DFT results

[r²SCAN+rVV10] PbFCl-type BaFBr, Te dopant on a Br site (Te_Br), 25% Te: calculated widest gap near the Fermi level = 3.487 eV, calculated gap between filled and empty levels = 0.000 eV [experimental value: undoped BaFBr (P4/nmm): optical gap = 7.6 eV (excitation spectrum threshold)]
[r2SCAN] Cu2AlGaO4 (P-3m1), Na substituting for Cu, 1 in 8: calculated widest gap near the Fermi level = 1.366 eV, calculated gap between filled and empty levels = 1.366 eV [experimental value: undoped CuAl0.5Ga0.5O2 (alloy, R-3m): band gap = 2.84 eV (optical absorption)]
[HSE06] cubic ordered Mg0.25Zn0.75Te (P-43m): calculated widest gap near the Fermi level = 2.129 eV, calculated gap between filled and empty levels = 2.129 eV [experimental value: Mg0.25Zn0.75Te (alloy, F-43m): band gap = 2.4 eV (UV-vis-NIR transmittance)]
[PBE] rhombohedral Sc2InAl2N5 (R3m), Co dopant on an Al site (Co_Al) (site 2 of 2), 1 in 8: calculated widest gap near the Fermi level = 0.988 eV, calculated gap between filled and empty levels = 0.988 eV
[PBE] trigonal Cd3S2Se (P3m1), neutral Cd self-interstitial (Cd_i), 24-atom cell: calculated widest gap near the Fermi level = 0.338 eV, calculated gap between filled and empty levels = 0.000 eV
[mBJ] tetragonal potassium selenide (K2Se) (I4/mmm), under +1.5% of biaxial strain in the (001) plane: calculated widest gap near the Fermi level = 4.364 eV, calculated gap between filled and empty levels = 4.364 eV
[B3LYP] CsRbPdCl6 (F-43m): calculated widest gap near the Fermi level = 2.814 eV, calculated gap between filled and empty levels = 2.814 eV
[PBE0] monoclinic ordered Sc0.6Al0.4N (C2/m), neutral Al vacancy (V_Al), 30-atom cell (remark: doubtful: the moment doesn't fit the electron count, so bands are partly filled on this k-mesh): calculated widest gap near the Fermi level = 0.884 eV, calculated gap between filled and empty levels = 0.000 eV, net spin moment of the cell = 1.25 μB, largest spin moment on one atom = 0.431 μB